First-principles data

In experiments on KCo2In9 (P6/mmm), the volume is 23.63 Å³/atom (293 K, diffraction). When KCo2In9 (No. 191) is calculated with r2SCAN+rVV10, the volume is 23.1 Å³ per atom.
When CdMg2Zn2Te5 (Pm) is calculated with PBEsol, the volume is 31.3 Å³ per atom.